VOF in Pmmn, No. 59 by a learned potential, on a structure that the potential relaxed and DFT didn't -> volume after relaxation with a machine-learning interatomic potential instead of DFT 10.85 Å3/atom, formation energy from a machine-learning potential on its own relaxed structure without DFT relaxation -2.791 eV atom⁻¹, ML-potential decomposition energy (negative if stable, structure relaxed by the potential and not by DFT) 35 meV per atom
V2CeO7 in I4/mmm, No. 139 by a learned potential, on a structure that the potential relaxed and DFT didn't -> volume after relaxation with a machine-learning interatomic potential instead of DFT 11.27 Å3/atom, formation energy from a machine-learning potential on its own relaxed structure without DFT relaxation -2.699 eV atom⁻¹, ML-potential decomposition energy (negative if stable, structure relaxed by the potential and not by DFT) 76 meV per atom
SnAlLi6 in Fm-3m, No. 225 by a learned potential, on a structure that the potential relaxed and DFT didn't -> volume after relaxation with a machine-learning interatomic potential instead of DFT 17.75 Å3/atom, formation energy from a machine-learning potential on its own relaxed structure without DFT relaxation -0.163 eV atom⁻¹, ML-potential decomposition energy (negative if stable, structure relaxed by the potential and not by DFT) 159 meV per atom
GeS2O7 in P21, No. 4 by a learned potential, on a structure that the potential relaxed and DFT didn't -> volume after relaxation with a machine-learning interatomic potential instead of DFT 13.27 Å3/atom, formation energy from a machine-learning potential on its own relaxed structure without DFT relaxation -1.360 eV atom⁻¹, ML-potential decomposition energy (negative if stable, structure relaxed by the potential and not by DFT) 112 meV per atom
GaZnCoLi in F-43m, No. 216 by a learned potential, on a structure that the potential relaxed and DFT didn't -> volume after relaxation with a machine-learning interatomic potential instead of DFT 12.43 Å3/atom, formation energy from a machine-learning potential on its own relaxed structure without DFT relaxation -0.223 eV atom⁻¹, ML-potential decomposition energy (negative if stable, structure relaxed by the potential and not by DFT) 44 meV per atom
RhBiSe3 in R3c, No. 161 by a learned potential, on a structure that the potential relaxed and DFT didn't -> volume after relaxation with a machine-learning interatomic potential instead of DFT 22.52 Å3/atom, formation energy from a machine-learning potential on its own relaxed structure without DFT relaxation -0.267 eV atom⁻¹, ML-potential decomposition energy (negative if stable, structure relaxed by the potential and not by DFT) 168 meV per atom
Pb2Sc3 in P4/mbm, No. 127 by a learned potential, on a structure that the potential relaxed and DFT didn't -> volume after relaxation with a machine-learning interatomic potential instead of DFT 24.20 Å3/atom, formation energy from a machine-learning potential on its own relaxed structure without DFT relaxation -0.457 eV atom⁻¹, ML-potential decomposition energy (negative if stable, structure relaxed by the potential and not by DFT) 115 meV per atom
CaLi2C2O6 in R-3, No. 148 by a learned potential, on a structure that the potential relaxed and DFT didn't -> volume after relaxation with a machine-learning interatomic potential instead of DFT 10.55 Å3/atom, formation energy from a machine-learning potential on its own relaxed structure without DFT relaxation -2.274 eV atom⁻¹, ML-potential decomposition energy (negative if stable, structure relaxed by the potential and not by DFT) 40 meV per atom
Fe14B5 in I4/mcm, No. 140 by a learned potential, on a structure that the potential relaxed and DFT didn't -> volume after relaxation with a machine-learning interatomic potential instead of DFT 9.90 Å3/atom, formation energy from a machine-learning potential on its own relaxed structure without DFT relaxation -0.078 eV atom⁻¹, ML-potential decomposition energy (negative if stable, structure relaxed by the potential and not by DFT) 105 meV per atom
Ru2MgGe in Fm-3m, No. 225 by a learned potential, on a structure that the potential relaxed and DFT didn't -> volume after relaxation with a machine-learning interatomic potential instead of DFT 13.71 Å3/atom, formation energy from a machine-learning potential on its own relaxed structure without DFT relaxation -0.187 eV atom⁻¹, ML-potential decomposition energy (negative if stable, structure relaxed by the potential and not by DFT) 73 meV per atom
FeBiPbS4 in P21, No. 4 by a learned potential, on a structure that the potential relaxed and DFT didn't -> volume after relaxation with a machine-learning interatomic potential instead of DFT 23.61 Å3/atom, formation energy from a machine-learning potential on its own relaxed structure without DFT relaxation -0.345 eV atom⁻¹, ML-potential decomposition energy (negative if stable, structure relaxed by the potential and not by DFT) 132 meV per atom
Na4SiO4 in I-42m, No. 121 by a learned potential, on a structure that the potential relaxed and DFT didn't -> volume after relaxation with a machine-learning interatomic potential instead of DFT 16.43 Å3/atom, formation energy from a machine-learning potential on its own relaxed structure without DFT relaxation -2.258 eV atom⁻¹, ML-potential decomposition energy (negative if stable, structure relaxed by the potential and not by DFT) 122 meV per atom [experiment: Na4SiO4 (P-1): volume = 12.71 Å³/atom (diffraction); Na4SiO4 (monoclinic): formation enthalpy = -2106 kJ/mol, or -2.425 eV/atom (298 K)]